{"formula": "T-yttrium orthoniobate", "case": "(001)-plane biaxial strain: +2.4%, cell clamped out of plane", "xc": "GLLB-SC", "calculated band-gap energy [eV]": 6.5, "experiment": "unstrained YNbO4 (monoclinic fergusonite, C2/c): band gap 4.55 eV (powder, UV-vis diffuse reflectance)"}
{"formula": "NaCl-type cadmium(II) selenide", "case": "-1% (001) biaxial strain", "xc": "optB86b-vdW", "remark": "without LO-TO splitting", "top zone-centre optical mode [1/cm]": 112, "experiment": "unstrained CdSe (P63mc): zone-centre TO phonon 165 cm⁻¹"}
{"formula": "tetragonal Ga₅LaRu", "sg": "P4/mmm", "xc": "PBEsol", "Voigt–Reuss–Hill shear modulus [GPa]": 55.95, "Hill-averaged Young's modulus [GPa]": 139.6, "elastic modulus C11 [GPa]": 175.6, "elastic modulus C12 [GPa]": 36.33, "elastic modulus C13 [GPa]": 61.59, "elastic modulus C33 [GPa]": 160.3}
{"formula": "tetragonal CaN₂Sn", "sg": "P4/nmm", "xc": "TASK", "remark": "doubtful", "mh* (harmonic average over directions) [m_e]": 0.653}